First-principles data

Al2CuRu (P4/mmm, No. 123) | DFT-PBEsol | incompressibility 168 GPa
platinum silicide (F-43m, No. 216) | DFT-PBEsol | volume 19.4 Å^3/atom; vs expt.: PtSi (Pnma): volume 14.79 Å³/atom (diffraction)
WSSe (P-3m1, No. 164) | PW91 | calculated energy gap 0.86 eV; vs expt.: WSSe (P3m1): optical gap 1.9 eV (film, 1 layer, 0 K, photoluminescence)
ordered Ga0.75Al0.25As (I-42m, No. 121) | DFT-PBEsol | effective mass of electrons 0.05 m_e
Ni3Ru5 (Pmm2, No. 25), -3.6% biaxial strain in the (001) plane, other dimensions held | PET-OMat-S (machine-learned potential) | energy relative to the unstrained structure 71.11 meV/atom | avg. in-plane stress (+ = tension) -27.42 GPa
ordered CoGe0.25Si0.75 (R3, No. 146) | DFT-PBE | length of lattice vector a 6.335 angstrom | cell parameter along the c axis 7.818 angstrom | theoretical density 7.197 g/cc | average nearest-neighbor distance ⟨d_NN⟩ 2.338 angstrom | shortest Co nearest-neighbour distance 2.326 angstrom | maximum distance from Co to its first-shell neighbors 2.798 angstrom
ordered InSe0.5S0.5, two-dimensional structure | DFT-r2SCAN | formation energy from the elements -0.68 eV per atom
silicon dicarbide (P-3m1, No. 164), -0.5% biaxial strain in the (0001) plane | DFT-r2SCAN | energy relative to the unstrained structure 0.990 meV/atom | avg. in-plane stress (+ = tension) -3.061 GPa